First-principles data

According to DFT (PBE), TiPd$_2$PtSi$_4$ (space group Pm) has a mean distance from the Ti site to its 10 nearest neighbours of 2.743 Å.
According to WC, GaIn$_2$P$_2$As (space group Imm2) (+0.75% biaxial strain in the (001) plane) has an energy relative to the unstrained cell of 0.686 meV/atom and a mean in-plane stress, positive in tension of 0.698 GPa.
According to rev-vdW-DF2, CdCl2-type CoCl2 (space group R-3m) (-0.75% biaxial strain in the (0001) plane) has a volume of 19.7 Å³/atom. In the lab, unstrained CoCl2 (R-3m) shows a volume of 21.09 Å³/atom (diffraction).
At the DFT (PBEsol) level, HgZnSeTe (space group Pmm2) (+1.5% biaxial strain in the (001) plane) shows a volume of 28.4 Å³/atom.
According to revTPSS, NbRhCoAg (space group Pmmm) (+3% biaxial strain in the (001) plane) has a density of states within about 0.2 eV of the Fermi level of 0.296 states/eV per atom and a mean Fermi velocity of 3.581 10⁵ m/s.
According to DFT (PBE), ZnMg$_3$O$_4$ (space group P4/mmm) (at 2.5 GPa) has a volume of 9.7 Å³/atom.
According to GLLB-SC, GaB2N2P (space group P3m1) (at 4 GPa) has a hole mass (harmonic mean over directions) of 0.380 m_e.
At the DFT (PBE) level, CsYOS (space group Pmm2) shows a mean electron mass of 0.45 m_e.